r2SCAN+rVV10 predicts that monoclinic IrTeF<sub>7</sub> [C2, No. 5] has a volume of 13.3 Å³/atom.
DFT-r2SCAN predicts that monoclinic Nb<sub>3</sub>In<sub>6</sub>Si [C2/m, No. 12] has a volume of 22.0 Å³/atom.
r2SCAN+rVV10 predicts that CoMn2S3 [P-4m2] has a volume of 19.8 Å³/atom.
DFT-r2SCAN gives triclinic AgSbO<sub>3</sub> (silver antimonate) [P-1, No. 2] a volume of 13.9 Å³/atom. Experimentally, AgSbO3 (Fd-3m) has a volume of 13.44 Å³/atom (298 K, diffraction).
r2SCAN+U predicts that TiO [Pm-3m] has a volume of 11.4 Å³/atom. In the lab, TiO (Fm-3m) shows a volume of 9.89 Å³/atom (diffraction).
DFT-r2SCAN predicts that orthorhombic VNiC [Pmma, No. 51] has a volume of 9.5 Å³/atom.
DFT-r2SCAN predicts that Ti2Zn3Sn [I4/mmm] has a volume of 16.1 Å³/atom.
DFT-r2SCAN predicts that monoclinic Ba<sub>2</sub>Al<sub>2</sub>O<sub>3</sub>(O<sub>2</sub>)<sub>2</sub> [C2, No. 5] (NSP calculation) has a volume of 15.8 Å³/atom.
r2SCAN+U predicts that orthorhombic Fe<sub>2</sub>WO<sub>6</sub> [Pbcn, No. 60] has a volume of 10.8 Å³/atom. Experimentally, Fe2WO6 (Pbcn) has a volume of 10.59 Å³/atom (diffraction).
DFT-r2SCAN gives LiFeRhSn [F-43m] a volume of 14.8 Å³/atom.
r2SCAN+rVV10 gives monoclinic Ga<sub>3</sub>P<sub>4</sub> [P2<sub>1</sub>, No. 4] (NSP calculation) a volume of 19.6 Å³/atom.
r2SCAN+rVV10 gives Sc3TiMnP5 [P4/nmm] a volume of 19.2 Å³/atom.
DFT-r2SCAN gives Ba3CaGeN4 [P213] a volume of 22.4 Å³/atom.
DFT-r2SCAN gives orthorhombic La<sub>5</sub>Mn<sub>3</sub>N<sub>8</sub> [Cmcm, No. 63] a volume of 15.1 Å³/atom.
DFT-r2SCAN gives rhombohedral Sr<sub>3</sub>As<sub>2</sub> (strontium arsenide) [R-3c, No. 167] (NSP calculation) a volume of 37.3 Å³/atom.
DFT-r2SCAN predicts that trigonal Sc<sub>2</sub>B [P-3m1, No. 164] has a volume of 17.3 Å³/atom.
DFT-r2SCAN gives orthorhombic ScGa<sub>2</sub>N<sub>3</sub> [Pnma, No. 62] a volume of 11.6 Å³/atom.
DFT-r2SCAN gives tetragonal Cr<sub>2</sub>Si [P4<sub>2</sub>/mmc, No. 131] a volume of 11.8 Å³/atom.
DFT-r2SCAN predicts that orthorhombic BiCoO<sub>3</sub> (bismuth cobaltite) [Pnma, No. 62] has a volume of 10.9 Å³/atom.
DFT-r2SCAN predicts that Cs7LiGe8 [Pa-3] has a volume of 39.1 Å³/atom.
r2SCAN+U gives Ni3NbO6 [C2/c] a volume of 10.5 Å³/atom.
DFT-r2SCAN predicts that monoclinic GaAlO<sub>3</sub> has a volume of 9.8 Å³/atom.
r2SCAN+rVV10 gives orthorhombic LaAuS [Cmcm, No. 63] a volume of 23.5 Å³/atom.
DFT-r2SCAN predicts that orthorhombic CaMgGe<sub>2</sub> [Cmmm, No. 65] has a volume of 23.1 Å³/atom.
r2SCAN+rVV10 gives WSb2Se5 [P63/mmc] a volume of 24.3 Å³/atom.
r2SCAN+U predicts that triclinic CuCoInO<sub>4</sub> [P-1, No. 2] has a volume of 11.7 Å³/atom.
DFT-r2SCAN gives orthorhombic Gd<sub>2</sub>NF<sub>3</sub> [Ibam, No. 72] a volume of 15.5 Å³/atom.
r2SCAN+rVV10 predicts that monoclinic KAl<sub>2</sub>SbO<sub>6</sub> [C2/m, No. 12] has a volume of 12.8 Å³/atom.
r2SCAN+rVV10 predicts that Ge2MoO7 [P21/c] has a volume of 10.1 Å³/atom.
r2SCAN+rVV10 gives monoclinic Pb<sub>2</sub>S [C2/m, No. 12] a volume of 27.8 Å³/atom.
DFT-r2SCAN predicts that monoclinic Cs<sub>2</sub>SrSnI<sub>6</sub> [P2<sub>1</sub>/m, No. 11] has a volume of 46.9 Å³/atom.
r2SCAN+rVV10 gives triclinic GeTeSe<sub>4</sub> [P1, No. 1] a volume of 31.1 Å³/atom.